InLiMg3O5 (space group Cm, #8) / r2SCAN+rVV10 / bulk modulus: 153 GPa
Sc2Ge2O7 (space group Fd-3m), interstitial Cl / r2SCAN, against HSE06's band edges / defect's donor level, below the conduction-band bottom: 3.13 eV / defect's acceptor level, above the valence-band top: 2.47 eV / defect's deepest level, from the nearer band edge: 2.47 eV
GaO (space group R-3m), (0001) surface / r2SCAN+rVV10 / semilocal ionisation energy: 6.63 eV / semilocal electron affinity: 5.46 eV
BiS3Si (space group R-3, #148), neutral bismuth monovacancy / r2SCAN+rVV10 / change of the net moment by a vacancy: 0.00 μB
N6Pb2Sc5Zr2(001) slab (space group I4/mmm, #139) / r2SCAN+rVV10 / surface energy: 0.39 J/m²
Hf2Ir2Rh5Sb7Ta4(001) slab (space group C2, #5) / r²SCAN / ionization potential: 4.33 eV
ordered LiSr0.5Ca0.5Al3N4 (space group P4_2/m, #84) / r²SCAN / net magnetic moment: 0.00 μB per atom
Cd2GaNaTe4 (space group Pmn2_1, #31) / r²SCAN / net magnetic moment: 0.00 μB per atom
Ca7O32Re8 (space group P-4, #81) / r²SCAN / bulk modulus: 69 GPa
Ba4O6Po (space group R-3c, #167) / HSE06 / theoretical band gap: 2.92 eV
Cu6Sn5 (space group C2/c, #15) / r2SCAN+rVV10 / bulk modulus: 99 GPa [measured: bulk modulus 84.4 GPa (ultrasonic pulse-echo)]
Ag14AuGa6In7O28 (space group P-1, #2) / r2SCANh / formation energy: -1.19 eV per atom
Sr3(BO3)As (space group P63/mmc) / r²SCAN / density: 4.19 g/cm³ / energy above competing phases: -52 meV/atom / cohesive energy: 5.47 eV/atom
FGdO15Zr7 (space group P1, #1) / PBE0 / formation energy: -3.62 eV per atom
ReZn5Al (space group Immm), (101) surface / r²SCAN / surface energy: 1.45 J/m²
CaK3Mn4O16SrY3 (space group Cm, #8) / r²SCAN / largest atomic moment: 2.37 μB / magnetisation: 0.20 T / lead of parallel spins over the best other order: -2 meV per magnetic atom
GeSi3TaTi (space group C2, #5) / r²SCAN / bulk modulus: 163 GPa
CsGe2P3Si (space group C2/m, #12) / r2SCAN+rVV10 / net magnetic moment: 0.00 μB per atom
As3Ga2InTeZn (space group Pc, #7) / r2SCAN+rVV10 / formation energy: -0.42 eV per atom
AlGa6O28Si8Tc (space group P1, #1) / HSE06 / theoretical band gap: 3.29 eV
Sc2SiS (space group Cmcm) / r²SCAN / bulk modulus: 104 GPa
CuAlSi2As4 (space group I-4) / HSE06 / theoretical band gap: 1.43 eV
MgTe4Y2 (space group Pnma, #62), neutral yttrium monovacancy, Y-rich / r2SCAN+rVV10 / formation energy: 6.95 eV
Bi4Cs5Te10Y (space group C2/m, #12) / r2SCAN+rVV10 / bulk modulus: 29 GPa
Y7Ir6 (space group R-3m) / r²SCAN / shear modulus: 51 GPa / Young's modulus: 135 GPa
Pd3Sb (space group Pm-3m) / r²SCAN / density: 11.25 g/cm³ / energy above competing phases: 77 meV/atom / cohesive energy: 4.06 eV/atom / states at Fermi level: 0.86 per eV per atom
Li3Ag15SbBr17 (space group P31m) / r2SCAN+D4 (remark: the magnetic order is undecided) / net magnetic moment: 0.06 μB per atom
B6In2O12Si (space group R-3, #148) / DD-RSH-CAM / theoretical band gap by DD-RSH-CAM: 5.65 eV
GaMg6O8 (space group Fm-3m, #225) / r²SCAN / formation energy: -2.65 eV per atom
Cd3InMg8Te12(1-11) slab (space group P1, #1) / r²SCAN / surface energy: 0.40 J/m²
CsBa3Mg7Al9N16 (space group P1) / r²SCAN / bulk modulus: 132 GPa
Ac4O5Te (space group P-3m1, #164) / r²SCAN / volume: 21.5 Å³ per atom